Ba3In4O9 [R32] was studied in DFT (r2SCAN), where its ΔH$_f$ equals -2.2 eV atom⁻¹.
rhombohedral lanthanum chromite was studied in r2SCAN+U, where its ΔH$_f$ equals -3.2 eV atom⁻¹. When LaCrO3 (Pnma) is measured, the formation enthalpy is -1536 kJ/mol, or -3.184 eV/atom (298.15 K, from solid-state cell emf measured at 875-1175 K).
A random substitutional alloy of ZnGe$_x$Si$_{1-x}$As$_2$ (x = 0.107) [I$\bar{4}$2d, tetragonal] was studied in DFT (r2SCAN), where its ΔH$_f$ equals -0.3 eV atom⁻¹.
Within DFT (r2SCAN), a random substitutional alloy of V$_x$Hf$_{1-x}$B$_2$ (x = 0.75) [P6/mmm, hexagonal] is found to have a ΔH$_f$ of -0.8 eV atom⁻¹.
Within DFT (r2SCAN), monoclinic Ti2Ir2BiAs [Pm] is found to have a ΔH$_f$ of -0.7 eV atom⁻¹.
Within DFT (r2SCAN), a random alloy of Al1.875Dy0.125O3 [R-3c] is found to have a ΔH$_f$ of -3.3 eV atom⁻¹.
Within r2SCAN+rVV10, RuCoSr$_2$Si$_2$ [P$\bar{4}$m2, tetragonal] is found to have a ΔH$_f$ of -0.5 eV atom⁻¹.
A random substitutional alloy of CuAl$_x$In$_{1-x}$Se$_2$ (x = 0.625) [I$\bar{4}$2d, tetragonal] was studied in DFT (r2SCAN), where its ΔH$_f$ equals -0.7 eV atom⁻¹.
hollandite Cr$_4$KO$_8$ was studied in DFT (r2SCAN), where its ΔH$_f$ equals -2.3 eV atom⁻¹.
NiLaCaSi [R3m, rhombohedral] was studied in r2SCAN+rVV10, where its ΔH$_f$ equals -0.5 eV atom⁻¹.
C$_2$H$_6$Ag$_2$N$_{12}$ [C2/c, monoclinic] was studied in r2SCAN+rVV10, where its ΔH$_f$ equals 0.1 eV atom⁻¹.
Within r2SCAN+rVV10, a random substitutional alloy of Pb$_x$Zn$_{1-x}$Te (x = 0.733) [Fm$\bar{3}$m, cubic] (remark: The cell didn't keep the structure that is given, since its atoms moved up to 1.1 Å from their sites, so its values are those of a distorted form) is found to have a ΔH$_f$ of -0.4 eV atom⁻¹.
A random alloy of Ti0.25Cr0.75Rh3 [Pm-3m] was studied in DFT (r2SCAN), where its ΔH$_f$ equals -0.3 eV atom⁻¹.
PdBr [R$\bar{3}$m, rhombohedral] was studied in r2SCAN+rVV10, where its ΔH$_f$ equals -0.3 eV atom⁻¹.
Within DFT (r2SCAN), a random alloy of AuAlGa [Fm-3m] is found to have a ΔH$_f$ of -0.3 eV atom⁻¹.
Sc$_4$AsTe$_4$ [C2/m, monoclinic] was studied in r2SCAN+rVV10, where its ΔH$_f$ equals -1.5 eV atom⁻¹.
murdochite-type Ni6MnO8 [Fm-3m] was studied in r2SCAN+U, where its ΔH$_f$ equals -1.4 eV atom⁻¹.
ReNiSr$_2$O$_6$ [I4/m, tetragonal] was studied in DFT (r2SCAN), where its ΔH$_f$ equals -2.3 eV atom⁻¹.
Nb7S12 [C2/m] was studied in r2SCAN+rVV10, where its ΔH$_f$ equals -1.3 eV atom⁻¹.
Within r2SCAN+rVV10, Sc$_2$NdNa$_3$Te$_6$ [C2/m, monoclinic] is found to have a ΔH$_f$ of -1.5 eV atom⁻¹.
Y6C2O [C2/m] was studied in r2SCAN+rVV10, where its ΔH$_f$ equals -1.0 eV atom⁻¹.
A random substitutional alloy of AlNb$_x$Ta$_{1-x}$O$_4$ (x = 0.25) [C2/m, monoclinic] was studied in DFT (r2SCAN), where its ΔH$_f$ equals -3.2 eV atom⁻¹.
InTeO$_3$Br [P2$_1$/c, monoclinic] was studied in r2SCAN+rVV10, where its ΔH$_f$ equals -1.4 eV atom⁻¹.
A random alloy of In1.5Al0.5O3 [R-3c] was studied in DFT (r2SCAN), where its ΔH$_f$ equals -2.1 eV atom⁻¹.
Hf$_3$GeO$_8$ [I$\bar{4}$2m, tetragonal] was studied in DFT (r2SCAN), where its ΔH$_f$ equals -3.3 eV atom⁻¹.
In$_4$As$_3$P [P$\bar{4}$3m, cubic] was studied in r2SCAN+rVV10, where its ΔH$_f$ equals -0.4 eV atom⁻¹.
Within DFT (r2SCAN), a random alloy of CoAl0.5Ga0.5 [Pm-3m] is found to have a ΔH$_f$ of -0.4 eV atom⁻¹.
Gd2Si2O7 [P21/c] was studied in DFT (r2SCAN), where its ΔH$_f$ equals -3.4 eV atom⁻¹.
Zr$_2$PdAgF$_{11}$ [C2/m, monoclinic] was studied in DFT (r2SCAN), where its ΔH$_f$ equals -3.1 eV atom⁻¹.
Within r2SCAN+rVV10, a random alloy of CdSn0.733Si0.267P2 [I-42d] is found to have a ΔH$_f$ of -0.2 eV atom⁻¹.
Within DFT (r2SCAN), a random alloy of Au0.75Fe0.25 [Im-3m] (remark: The cell didn't keep the structure that is given, since it was strained by 20%, so its values are those of a distorted form) is found to have a ΔH$_f$ of 0.1 eV atom⁻¹.
Within r2SCAN+U, a random substitutional alloy of GdV$_x$Cr$_{1-x}$O$_3$ (x = 0.75) [Pnma, orthorhombic] is found to have a ΔH$_f$ of -3.2 eV atom⁻¹.